Simulation summary

Formula, Space group, Method, Result, experimental value
kyawthuite (bismuth antimonate), C2/c, GGA-PBEsol, lattice constant a 11.998 Å; lattice constant b 4.934 Å; lattice constant c 5.501 Å; cell angle β 105.59 degrees, "b = 4.889 Å (powder XRD, on the paper's own axes)"
TlBiS2 (thallium bismuth disulfide), R-3m, r²SCAN, formation energy -0.50 eV/atom, -
Zn3P2S8, P-4n2, HSE, computed least direct gap 3.56 eV, band gap 3.12 eV (optical)
wurtz-stannite MgCu2SiS4, -, r2SCANh, computed least direct gap 2.97 eV, band gap 3.2 eV (orthorhombic)